First-principles data

We ran r2SCAN on Co3Ta (Pmmn, #59) and found that its volume is 12.2 Å³ per atom. In experiments on Co3Ta (Pm-3m), the volume is 12.36 Å³/atom (diffraction).